| compound | symmetry | case | functional | remark | result | measured |
|---|---|---|---|---|---|---|
| Ti3CN2 | C2/m | C2/m-ordered | GGA-PBE | doubtful: it includes the strain energy of another functional's geometry | energy relative to the ordered C2/c structure 1.464 meV/atom | - |
| Ir7Pt | Cmmm | +2.4% biaxial strain in the (010) plane | PET-OMAD-S (machine-learned potential) | - | strain energy 30.37 meV/atom; mean biaxial stress (tension positive) 13.49 GPa | - |
| AuSn3 | Fm-3m | - | GGA-PBE | - | lowest zone-center optical phonon frequency (negative if imaginary) 42.65 cm^-1 | - |
| PX-phase PTO | - | ε_biax = +3% in the (001) plane | PET-OMat-S (machine-learned potential) | - | cell volume per atom 16.1 A^3/atom | unstrained PbTiO3 (I4/m): volume = 14.65 Å³/atom (293 K, diffraction) |
| Al3Hf3C5 | P63/mmc | ε_biax = -0.5% in the (0001) plane | PET-OMAD-S (machine-learned potential) | - | strain energy 0.879 meV/atom; mean biaxial stress (tension positive) -2.411 GPa | - |
| AlGa5In2N8 | P3m1 | ε_biax = +1.6% in the (0001) plane | GGA-PBE | - | perpendicular strain ε⊥ along the (0001) normal -0.819 % | - |
| NbLuS4 | I-4m2 | under an applied pressure of 3 GPa | GGA-PBEsol | - | cell parameter a 4.959 angstrom; lattice parameter c 10.45 angstrom; crystallographic density Dx 5.120 g/cm^3; mean nearest-neighbour distance 2.436 angstrom; ⟨d⟩ from the Lu site to its 6 NNs 2.534 angstrom | - |
| TiZrHf2O8 | I-42m | - | GGA-PBEsol | - | computed electronic band gap 3.40 eV | - |
| LaYNb2O8 | C2 | - | MACE-MPA-0 (machine-learned potential) | - | G_VRH 47.65 GPa; Young's modulus (Voigt–Reuss–Hill average) 126.3 GPa | - |
| In4Ga2P3As3 | Cm | -1.5% uniaxial strain along [001] | GGA-PBEsol | - | cell parameter a 18.16 angstrom; cell parameter along the b axis 4.115 angstrom; lattice parameter c 8.140 angstrom; crystallographic density Dx 5.133 g/cm^3; mean nearest-neighbour distance 2.484 angstrom; shortest P nearest-neighbour distance 2.412 angstrom | - |
| Al2AuTi3Hf3 | Amm2 | - | rSCAN | - | DOS at EF 0.789 states/eV per atom | - |
| AgIr2Ta | Fm-3m | - | SCAN | - | computed electronic band gap 0.00 eV | - |